| Compound | Symmetry | System | Theory | Remark | Result | measured |
|---|---|---|---|---|---|---|
| LiAsO₂ | P4mm | - | MACE-MPA-0+D3(BJ) (machine-learned potential) | doubtful: it relaxed to a cell whose proportions differ from the given one's by over 8% | lowest optical phonon at the zone centre (negative if imaginary) 79.83 cm⁻¹ | - |
| Ru₃HgC | Pm3̄m | - | GGA-PBE | - | calculated band gap 0.00 eV | - |
| Ta₂NbPO₂ | Pm | - | SevenNet-l3i5 (machine-learned potential) | doubtful: it relaxed to a cell whose proportions differ from the given one's by over 8% | formation energy -1.31 eV/atom | - |
| GeAsSe | - | sheet, -1% uniaxial strain in its plane, at right angles to a shortest lattice vector | HSE06@PBE | - | ionization energy 6.18 eV | - |
| TiTaNb₅N₇ | I4mm | under 4 GPa pressure | GGA-PBE | - | change in volume -1.281 % | - |
| TiSn3S8 | - | sheet, on the lattice of ZrSn3S8 | rSCAN | - | electron affinity 6.11 eV | - |
| Sr₂SnO₄ | I4/mmm | constrained to the Ba₂SnO₄ lattice | GGA-PBE | - | mean distance to the nearest neighbour 2.269 Å; mean distance from the Sr site to its 9 nearest neighbours 2.899 Å | - |
| Cu₂AuCl₃ | P3̄m1 | - | GGA-PBE | doubtful: it includes the strain energy of another functional's geometry | formation energy -0.09 eV/atom | - |
| HfSnO₄ | Cmmm | - | PET-MAD-S 1.6 (machine-learned potential) | - | volume 12.3 Å³/atom | - |
| WS₂ | P6₃/mmc | - | GW (G0W0 from PBE) | - | calculated band gap 1.28 eV | band gap = 1.35 eV (layer-type) |
| Ta₂O₅ | Pmmn | under biaxial strain of +1.5% in the (010) plane | GGA-PBE | - | volume 14.4 Å³/atom | unstrained Ta2O5 (Pmmm): volume = 12.73 Å³/atom (diffraction) |
| Nb₂O₅ | P2/m | - | MACE-MPA-0+D3(BJ) (machine-learned potential) | doubtful | volume 14.3 Å³/atom | Nb2O5 (C2/c): volume = 11.91 Å³/atom (diffraction) |
| SiSe₂ | Ibam | uniaxial [001] strain of -2.4% | PBE+D3(BJ) | - | volume 26.3 Å³/atom | unstrained SiSe2 (Ibam): volume = 28.28 Å³/atom (diffraction) |
| LaGdO₂S | P3m1 | uniaxial [112̄0] strain of -3% | GGA-PBE | - | mean transverse strain 0.958 % | - |
| powellite (CaMoO₄) | - | - | GGA-PBE | - | static dielectric constant 12.1 | static permittivity = 9.5 (ceramic, microwave frequency, sintered with Y2O3-Li2O aid) |
| Be₂YN₂Cl | P6̄m2 | under biaxial strain of +0.8% in the (0001) plane | DFT-LDA | - | mean electron effective mass 1.05 m_e | - |
| Mg₂Cd₃STe₄ | Cm | - | GGA-PBE | - | shortest distance from Cd to its first shell of neighbours 2.602 Å; longest distance from Cd to its first shell of neighbours 2.870 Å | - |
| rhombohedral Sb | - | under 1.5 GPa pressure | PBE+D3(BJ) | without LO-TO splitting | highest zone-center phonon frequency 138 cm-1 | Sb (rhombohedral beta-phase (grey arsenic type), R-3m) at ambient pressure: highest zone-centre phonon = 149.2 cm⁻¹ (Raman spectroscopy) |
| InAlPAs | P3m1 | - | r2SCAN meta-GGA | doubtful: it includes the strain energy of another functional's geometry | formation energy -0.50 eV/atom | - |
| AlN | - | 2D sheet, +0.8% in-plane biaxial strain | PET-OMat-S (machine-learned potential) | without LO-TO splitting | highest zone-center phonon frequency 828 cm-1 | - |
| HgZrH₆ | R3̄m | - | GGA-PBEsol | - | volume 8.2 Å³/atom | - |
| SrPbTi₂O₆ | P4mm | - | SevenNet-l3i5 (machine-learned potential) | - | volume 12.8 Å³/atom | - |
| GaAlP₂ | Cm | 50% unlike-species pairs, Cm ordering | LAK | doubtful: it includes the strain energy of another functional's geometry | energy relative to the Cm order with 44% unlike pairs 0.153 meV/atom | - |
| RuCo | C2/m | - | MACE-MPA-0 (machine-learned potential) | - | bulk modulus 255 GPa | - |